Calculated properties

A neutral hydrogen vacancy defect (VH) (site 2 of 2) in Ga₄SrCsH₄ (space group P2/m, monoclinic) (40-atom cell) was studied in PBEsol, where its density of electronic states g(E) within roughly 0.4 eV on either side of the Fermi level equals 0.175 states/eV per atom.

Within r2SCAN, the SnSSe(110) surface (space group Imma, orthorhombic) (10.6 Å film) is found to have a surface energy γ of 0.33 J m⁻².

the B2 NiBe(110) surface (7.3 Å film) was studied in PBEsol, where its surface energy γ equals 2.63 J m⁻².

Ba4ZrPb3O12 (space group Im-3m) was studied in LDA, where its directional harmonic mean hole mass ⟨1/mh*⟩⁻¹ equals 0.721 mₑ and its enthalpy of mixing ΔH_mix from the Pm3̄m end members BaZrO₃ and BaPbO₃ equals -14.32 meV/atom.

the In₂Hg(100) surface (space group I4/mmm, tetragonal) (6.8 Å film) was studied in PBEsol, where its WF equals 4.20 eV.

Experimentally, LiAg (Pm-3m) has a volume of 15.90 Å³/atom (diffraction). Within PBE+D3(BJ), LiAg (space group P4/mmm) is found to have an atomic volume of 14.7 Å³/atom.

Within PET-OMat-S (machine-learned potential), the TaN(101̄0) surface (space group P6₃/mmc, hexagonal) (5.1 Å film) is found to have a surface energy γ of 1.68 J m⁻².

Within r²SCAN+D4, In₂SeS (space group R3m, rhombohedral) is found to have a theoretical minimum direct band gap of 1.028 eV.